DFT results

formula & space group & case & theory & result & experimental value \\
\hline
tetragonal Li2NaTaS4 & No. 111 & biaxially strained by +1.5% in the (001) plane & r²SCAN & static dielectric constant 4 & - \\
rhombohedral Cd2Be2S3Se & No. 160 & - & PET-OMat-S+D3(BJ) (machine-learned potential) & elastic constant C44 18.09 GPa; Poisson's ratio (Hill average) 0.336; longitudinal speed of sound in a polycrystal 4.806 km/s; transverse speed of sound in a polycrystal 2.389 km/s; elastic Debye temperature 294.4 K & - \\
tetragonal SiS2 & No. 122 & biaxially strained by +0.8% in the (001) plane & PBEsol & energy relative to the unstrained cell 0.131 meV/atom; mean in-plane stress, positive in tension 0.180 GPa & - \\
Ca2Ge & Fm-3m & +1.5% biaxial strain in the (001) plane, other dimensions held & LC-ωPBE & theoretical band gap 4.8 eV & - \\
rhombohedral FeCo4 & No. 166 & with the lattice vectors of IrCo4 & PBEsol & density of states within about 0.2 eV of the Fermi level 1.104 states/eV per atom; spin polarisation near the Fermi level -70.11 %; largest spin moment on one atom 2.525 μB & - \\
4H-SnS2 & No. 186 & -3.6% strain along [11-20], no Poisson relaxation & LDA & theoretical smallest direct gap 1.338 eV & unstrained SnS2 (P-3m1): smallest direct gap 2.88 eV (optical measurement) \\
monoclinic LuBrI2 & No. 11 & biaxially strained by +0.75% in the (010) plane & r²SCAN+D3(BJ) & lowest optical phonon at the zone centre (negative if imaginary) 28.54 cm⁻¹ & - \\
orthorhombic Ca2Co2BSi & No. 71 & biaxially strained by -3% in the (100) plane & PET-OMAD-S (machine-learned potential) & lowest optical phonon at the zone centre (negative if imaginary) 100.3 cm⁻¹ & - \\